Simulation summary

crystal; symmetry; case; experimental value; theory; remark; result
Ba2Fe2Rh2SbAs3; C2; -; -; MS-B86bl; -; DOS near E_F (about ±0.2 eV) 0.492 states/eV per atom
PtCu3; C2/m; -; -; LDA; -; "DOS near E_F (about ±0.2 eV) 0.357 states/eV per atom; ⟨v_F⟩ 6.809 10⁵ m/s"
ScRuNiAl; F-43m; -; -; PBEsol; -; "DOS near E_F (about ±0.2 eV) 0.268 states/eV per atom; ⟨v_F⟩ 3.558 10⁵ m/s"
In2NAs; P3m1; -; -; HSE06; -; DOS near E_F (about ±0.2 eV) 0.133 states/eV per atom
InGaNSb; Pm; at the lattice parameters of InGaNAs; -; rev-vdW-DF2; -; DOS near E_F (about ±0.2 eV) 0.318 states/eV per atom
Al5N2P2Sb; R3m; +2.25% uniaxial strain along [11-20], other dimensions held; -; LDA; doubtful; DOS near E_F (about ±0.2 eV) 0.200 states/eV per atom
NbAuLi; Cmme; on the lattice of NbAuAg; -; r2SCAN+SOC; -; DOS near E_F (about ±0.2 eV) 0.455 states/eV per atom
Zn3Y; Pm-3m; -; -; HSE12; -; "DOS near E_F (about ±0.2 eV) 0.602 states/eV per atom; ⟨v_F⟩ 6.440 10⁵ m/s"
Cd4HgO5; I4/m; -; -; PBEsol; -; "DOS near E_F (about ±0.2 eV) 0.165 states/eV per atom; Voigt–Reuss–Hill shear modulus 39.88 GPa; Young's modulus (Voigt–Reuss–Hill average) 109.5 GPa; elastic stiffness constant C11 190.3 GPa; elastic stiffness constant C12 117.0 GPa; elastic stiffness constant C13 116.3 GPa"
hexagonal InFeO3; P63/mmc; at 3 GPa; -; PBEsol; not the ground state; "DOS near E_F (about ±0.2 eV) 0.673 states/eV per atom; spin polarization near the Fermi level -82.23 %; max. atomic spin moment m_s 2.276 μB"
In4NPAs2; R3m; -; -; r2SCAN; -; DOS near E_F (about ±0.2 eV) 0.079 states/eV per atom
Pt4NbV3; I4/mmm; -; -; AM05; -; DOS near E_F (about ±0.2 eV) 0.697 states/eV per atom
HfRhPdZn; I-4m2; -; -; HSE06; -; "DOS near E_F (about ±0.2 eV) 0.257 states/eV per atom; ⟨v_F⟩ 7.854 10⁵ m/s; Voigt–Reuss–Hill shear modulus 68.06 GPa; Young's modulus (Voigt–Reuss–Hill average) 181.1 GPa; elastic stiffness constant C11 223.6 GPa; elastic stiffness constant C12 148.5 GPa"
RhAsO4; Cmmm; -; -; r2SCAN; -; DOS near E_F (about ±0.2 eV) 0.093 states/eV per atom
NbMo2C; Cmcm; on the lattice of NbV2C; -; r2SCAN; -; DOS near E_F (about ±0.2 eV) 0.507 states/eV per atom
TiSTe; P-6m2; 6 GPa; -; HSE06+D3(BJ); -; "DOS near E_F (about ±0.2 eV) 0.502 states/eV per atom; spin polarization near the Fermi level 25.76 %; max. atomic spin moment m_s 0.118 μB"
Zn3Al; C2/m; (010) plane strained biaxially by +1%; -; PBEsol; -; "DOS near E_F (about ±0.2 eV) 0.293 states/eV per atom; ⟨v_F⟩ 13.39 10⁵ m/s"
Mg2Y3Lu; P4/mmm; -; -; rMS-RPBEl; -; DOS near E_F (about ±0.2 eV) 1.310 states/eV per atom
NbSnS2Se2; P-6m2; 1.5 GPa; -; LDA; -; DOS near E_F (about ±0.2 eV) 0.555 states/eV per atom
MgRh2NiC; P4/mmm; -; -; PBEsol; -; "DOS near E_F (about ±0.2 eV) 0.253 states/eV per atom; Voigt–Reuss–Hill shear modulus 101.9 GPa; Young's modulus (Voigt–Reuss–Hill average) 264.1 GPa; elastic stiffness constant C11 421.9 GPa; elastic stiffness constant C12 133.2 GPa; elastic stiffness constant C13 121.5 GPa"
FeB; Cmcm; +2.4% biaxial strain in the (001) plane; unstrained FeB (Pnma): ordered moment = 1.1 μB (for Fe, 4 K, magnetisation); WC; -; "DOS near E_F (about ±0.2 eV) 0.707 states/eV per atom; ⟨v_F⟩ 3.018 10⁵ m/s; spin polarization near the Fermi level -45.63 %; max. atomic spin moment m_s 1.652 μB"
δ-WN; P-6m2; -; -; OFR2; -; "DOS near E_F (about ±0.2 eV) 0.507 states/eV per atom; ⟨v_F⟩ 7.167 10⁵ m/s"
LaNi2P2; I4/mmm; (001) plane strained biaxially by -1%; -; r2SCAN; -; "DOS near E_F (about ±0.2 eV) 0.559 states/eV per atom; directionally averaged bare plasma frequency 4.474 eV; basal-plane Drude plasma energy ħω_p 4.388 eV; c-axis unscreened plasma energy 4.641 eV; orientation-averaged ρλ product 12.11 10⁻¹⁶ Ω m²; in-plane ρλ product 12.40 10⁻¹⁶ Ω m²"
CrB4; Immm; -; -; AM05; -; DOS near E_F (about ±0.2 eV) 0.106 states/eV per atom